Simulation summary

DD-r2SCANH with spin-orbit coupling predicts that Hf$_2$Ba$_3$O$_7$ [I4/mmm] has a theoretical energy band gap of 6.15 eV.
r2SCAN gives MnMgO$_4$ [Cmcm] a theoretical energy band gap of 0.00 eV.
HSE06 gives Al$_6$C$_3$N$_2$ [R-3m] a theoretical energy band gap of 2.45 eV.
HSE06 predicts that potassium hexafluorogallate [Fm-3m] has a theoretical energy band gap of 8.30 eV.
HSE06 predicts that Ca2ZnSe2S [Cmc21] has a theoretical energy band gap of 3.28 eV.
HSE06 gives Ga$_2$GeSe [I-42d] a theoretical energy band gap of 1.10 eV.
DD-r2SCANH with spin-orbit coupling gives MgAs2 [I4122] a theoretical energy band gap of 1.62 eV.
HSE06 predicts that BiSmO$_4$ [I4$_1$/a] (remark: 4f levels left out) has a theoretical energy band gap of 2.75 eV.
DD-r2SCANH with spin-orbit coupling predicts that ZrCaGe$_2$O$_7$ [C2] has a theoretical energy band gap of 7.52 eV.
HSE06+D3 predicts that gallium germanium telluride [R-3m] has a theoretical energy band gap of 0.68 eV.
DD-r2SCANH with spin-orbit coupling gives ScRhO3 [Pnma] a theoretical energy band gap of 2.62 eV.
an optimally tuned hybrid with spin-orbit coupling predicts that C$_6$Te$_2$F$_{12}$ [P2$_1$/c] has a theoretical energy band gap of 5.18 eV.
HSEsol gives MgZn2Se3 [Cmc21] a theoretical energy band gap of 2.82 eV.
r2SCAN predicts that Sn$_3$Rh$_7$H$_2$ [Cmmm] has a theoretical energy band gap of 0.00 eV.
HSE06 gives SrAl2O4 [P21/c] a theoretical energy band gap of 6.16 eV. Experiment gives SrAl2O4 (P21) an optical gap of 6.5 eV (onset of fundamental absorption in VUV spectra).
r2SCAN gives ordered CaGe$_{0.5}$Si$_{0.5}$N$_2$ [I-42m] a theoretical energy band gap of 1.21 eV.